{"formula": "TiNbRu2", "sg": "P4/mmm", "xc": "PET-OMat-S (machine-learned potential)", "Voigt–Reuss–Hill shear modulus [GPa]": 81.19, "Young's modulus E in the Hill approximation [GPa]": 216.6, "C11 [GPa]": 342.2, "C12 [GPa]": 135.1, "C13 [GPa]": 173.7, "C33 [GPa]": 302.6}
{"formula": "W2MoReS8", "sg": "P3m1", "xc": "r2SCAN+D3(BJ)", "density of electronic states g(E) within roughly 0.4 eV on either side of the Fermi level [states/eV per atom]": 0.296}
{"formula": "SnPb4STe4", "sg": "R3m", "xc": "rev-vdW-DF2", "remark": "doubtful", "CBM effective mass [m₀]": 0.13}
{"formula": "Au3InBi4", "sg": "P-3m1", "xc": "PET-MAD-S 1.6 (machine-learned potential)", "B_0 [GPa]": 63}
{"formula": "InGa4AlP6", "sg": "Cm", "case": "+1.5% biaxial strain in the (100) plane, other dimensions held", "xc": "GFN1-xTB (tight binding)", "E_strain [meV atom⁻¹]": 5.190, "mean in-plane normal stress in the tension-positive convention [GPa]": 2.360}
{"formula": "Pb2HfTiO6", "sg": "P4/mmm", "case": "at 4 GPa", "xc": "PBE", "cell length a [Å]": 4.062, "c [Å]": 8.027, "theoretical density [g/cm^3]": 9.237, "average nearest-neighbor distance ⟨d_NN⟩ [Å]": 2.147, "minimum first-shell distance around O [Å]": 1.916, "longest center-to-vertex distance in the O coordination polyhedron [Å]": 2.097}
{"formula": "W3TaGeSi7", "sg": "Cm", "xc": "r²SCAN", "theoretical density [g/cm^3]": 9.984, "average nearest-neighbor distance ⟨d_NN⟩ [Å]": 2.615, "cell length a [Å]": 8.560, "cell length b [Å]": 3.234, "c [Å]": 12.58, "angle β between the conventional lattice vectors a and c [°]": 106.9}
{"formula": "Sc8AlInN10", "sg": "R-3m", "xc": "PBE", "theoretical density [g/cm^3]": 4.674, "average nearest-neighbor distance ⟨d_NN⟩ [Å]": 2.240, "cell length a [Å]": 3.191, "c [Å]": 77.51, "⟨d⟩ from the In site to its 6 NNs [Å]": 2.316}
{"formula": "beta-gallium(II) selenide", "sg": "P6_3/mmc", "expt.": "smallest direct gap = 1.97 eV (powder, diffuse reflectance)", "xc": "HSE06", "theoretical minimum vertical band gap [eV]": 1.751}
{"formula": "LaAlO3", "sg": "P21/m", "xc": "PW91", "hole effective mass m_h* harmonically averaged over directions [m₀]": 1.278}
{"formula": "Sn4S5Se3", "sg": "Pm", "case": "Pm ordering, 50% unlike pairs", "xc": "LDA", "hole effective mass m_h* harmonically averaged over directions [m₀]": 0.619}
{"formula": "4H-Si", "sg": "P63/mmc", "case": "+3% biaxial strain in the (11-20) plane", "expt.": "unstrained Si (Fd-3m): volume = 20.02 Å³/atom (298 K, diffraction)", "xc": "GFN1-xTB (tight binding)", "average volume per atom [Å³/atom]": 23.0}
{"formula": "Pb2TiSnO6", "sg": "P4/mmm", "xc": "PBE", "average volume per atom [Å³/atom]": 13.3}
{"formula": "zirconium trisulphide", "case": "atomically thin sheet", "xc": "PBEsol", "CBM depth below vacuum [eV]": 4.92}
{"formula": "FePb2TaO6", "sg": "Fm-3m", "expt.": "FePb2TaO6 (alloy, R3m): ordered moment = 3.08 μB (for Fe, 10 K, neutron powder diffraction)", "xc": "r²SCAN", "remark": "not the ground state", "highest spin magnetic moment among all atomic sites [μ_B]": 4.152}
{"formula": "dicobalt silicide", "sg": "P6_3/mmc", "expt.": "Co2Si (Pnma): volume = 10.89 Å³/atom (diffraction)", "xc": "PET-OMAD-S (machine-learned potential)", "average volume per atom [Å³/atom]": 10.3}
{"formula": "Co3NiTe4", "sg": "P2/m", "xc": "PBE", "average volume per atom [Å³/atom]": 17.8}
{"formula": "AlGaO3", "sg": "R-3", "case": "biaxially strained by -3% in the (0001) plane", "xc": "PBEsol", "hole effective mass m_h* harmonically averaged over directions [m₀]": 1.496, "mean in-plane normal stress in the tension-positive convention [GPa]": -16.81}
{"formula": "Zn2GeSiN4", "sg": "P2_1", "case": "biaxially strained by -0.5% in the (001) plane", "xc": "HSE06@PBE", "theoretical bandgap [eV]": 4.42}
{"formula": "nickel monoxide", "case": "atomically thin sheet", "xc": "PBEsol", "average nearest-neighbor distance ⟨d_NN⟩ [Å]": 1.885, "separation of the outermost nuclei along the surface normal [Å]": 0.064, "cell length a [Å]": 3.770, "⟨d⟩ from the Ni site to its 4 NNs [Å]": 1.885}
{"formula": "tin(IV) selenide", "sg": "I-42d", "expt.": "SnSe2 (1T, CdI2-type, P-3m1): Debye temperature = 180 K (powder, calorimetric, low-temperature heat capacity)", "xc": "PBE", "θ_D^el [K]": 118.9}
{"formula": "InGa2Al3P6", "sg": "Cm", "case": "+1.6% uniaxial strain along [001]", "xc": "GFN1-xTB (tight binding)", "E_strain [meV atom⁻¹]": 1.184, "uniaxial stress (tension positive) [GPa]": 1.077}
{"formula": "arsenopyrite iron sulfarsenide", "case": "+4.5% shear deformation between [100] and [010]", "expt.": "unstrained FeAsS (P21/c): band gap = 0.78 eV", "xc": "PBEsol", "theoretical minimum vertical band gap [eV]": 0.922}
{"formula": "ScGa3O6", "sg": "Cm", "xc": "PBEsol", "formation enthalpy [eV per atom]": -2.31}